tetragonal Ba₂ZrSnO₆ (space group P4/mmm) (-2% [001] uniaxial strain) was studied in GLLB-SC, where its computed direct band gap equals 5.173 eV. When unstrained BaZr0.5Sn0.5O3 (alloy, Pm-3m) is measured, the band gap is 4.2 eV (UV-vis diffuse reflectance at room temperature).

C15 MgZn₂ (-2% (001) biaxial strain) was studied in GGA-PBE, where its electronic density of states near the Fermi level (within about 0.2 eV) equals 0.235 states/eV per atom and its avg. in-plane stress (+ = tension) equals -2.994 GPa.

Within rev-vdW-DF2, rhombohedral CoNi₃Si₄ (space group R3) (-1% [0001] uniaxial strain) is found to have an electronic density of states near the Fermi level (within about 0.2 eV) of 0.274 states/eV per atom.

A nanosheet of WTe₂ was studied in SCAN, where its electron affinity χ equals 3.6 eV.

orthorhombic NbWMo₂Se₈ (space group Imm2) was studied in optB88-vdW, where its formation energy per atom equals -0.7 eV atom⁻¹.

Within GGA-PBE, monoclinic CoNi₃Si₈ (space group C2/m) (under uniaxial strain of +1% in the [010] direction, other dimensions fixed) is found to have an electronic density of states near the Fermi level (within about 0.4 eV) of 0.201 states/eV per atom.

hexagonal SiO₂ (space group P6₃22) was studied in LAK, where its computed band gap equals 5.8 eV. Measurements on SiO2 (quartz, P3121) find a band gap of 9.0 eV (approximate).

tetragonal CdMgSeTe (space group P4/mmm) was studied in GGA-PBEsol, where its electronic density of states near the Fermi level (within about 0.2 eV) equals 0.152 states/eV per atom and its ⟨vF⟩ equals 5.764 10⁵ m/s.